Task: estimate the revTPSS result for ZrMoIr$_{2}$Si$_{2}$ [Pmc2$_{1}$, #26].
Answer: average volume per atom 14.9 Å^3/atom

Q: What does DFT (PBEsol) give for GeSiCSn [Pmm2, #25]?
A: The average volume per atom is 17.9 Å^3/atom.

Q: What does PET-OMat-S (machine-learned potential) give for HgZn3S3Se [P3m1]?
A: The average volume per atom is 22.6 Å^3/atom.

Measurements on K2As2SnS6 (P-3) find an optical gap of 1.89 eV (at an unstated temperature, by diffuse reflectance, on a powder).
Task: estimate the HSE03 result for K2As2SnS6 [P-3] (-1.5% uniaxial strain along [11-20]).
Answer: calculated bandgap energy 1.92 eV